DFT results

compound & symmetry & system & measured & method & remark & result \\
\hline
ScAlN$_{2}$ & C2/m & C dopant on a N site (next to 3 Al and 3 Sc), 1 in 24 & - & optB86b-vdW & doubtful: it includes the strain energy of another functional's geometry & ΔE$_{sub}$ 4.25 eV \\
wurtzite GaP & - & (11-20) facet, 7.6 Å film & GaP (F-43m): surface energy 2 J/m² (single crystal, (111) face, indentation bend fracture) & GGA-PBEsol & doubtful: it includes the strain energy of another functional's geometry & surface formation energy 0.80 J/m² \\
K4ZnP2 & R-3m & (11-20) surface, 11.2 Å film & - & GGA-PBEsol & - & IP 2.75 eV \\
RuRhO$_{4}$ & P2$_{1}$/c & (001) facet, 10.3 Å film & - & r²SCAN+rVV10 & - & work function φ 5.61 eV \\
Pb$_{2}$SSe & P4/nmm & - & PbS0.5Se0.5 (alloy, Fm-3m): band gap 0.33 eV (300 K) & r²SCAN & - & theoretical electronic band gap 0.64 eV \\
InGa$_{5}$As$_{2}$Sb$_{4}$ & P3m1 & neutral As monovacancy (next to 1 Ga and 3 In), 36-atom cell, from the pure elements & - & PET-OMat-S (machine-learned potential) & - & E$_{form}$ 2.17 eV \\
CsInI2 & P-3m1 & - & - & GGA-PBEsol & - & m$_{e}$* 0.39 m0 \\
Ta$_{2}$NbSi$_{6}$ & - & (001) thin film, about 13 Å thick ({0001} on the underlying hexagonal axes) & - & GGA-PBEsol & - & mean density of states in a window of roughly ±0.2 eV centred on E$_{F}$ 0.652 states/eV per atom \\